Sr<sub>4</sub>ScAl<sub>3</sub>O<sub>10</sub> (Pnc2)
functional: DFT-r2SCAN
crystallographic density D<sub>x</sub>: 4.49 g/cc
energy relative to the most stable decomposition products: 38 meV/atom
cohesive energy E<sub>c</sub>: 6.10 eV/atom

BiSbBr<sub>6</sub> (P312), (10-11) facet
functional: optB86b-vdW
surface energy σ: 0.22 J/m^2

Tm<sub>3</sub>Ni<sub>2</sub>In<sub>4</sub> (P-3m1)
functional: DFT-r2SCAN
enthalpy of formation: -0.50 eV/atom

ψ-Au<sub>3</sub>In<sub>2</sub>
functional: r2SCAN+rVV10
mean atomic volume: 20.8 A^3/atom

high-pressure δ-V<sub>2</sub>O<sub>5</sub>
functional: DFT-HSE06
computed band gap: 2.64 eV
expt.: V2O5 (orthorhombic Pmmn): optical gap = 2.11 eV (powder, 300 K, UV-vis diffuse reflectance)

La<sub>2</sub>ZnTiO<sub>6</sub> (R-3), (0001) facet
functional: DFT-r2SCAN
surface energy σ: 1.19 J/m^2

CaAs<sub>2</sub>O<sub>6</sub> (P-31m)
functional: r2SCAN+rVV10
CBM effective mass: 0.49 m_0

Hf<sub>4</sub>NS (P-6m2), (0001) facet
functional: DFT-r2SCAN
work function φ: 5.19 eV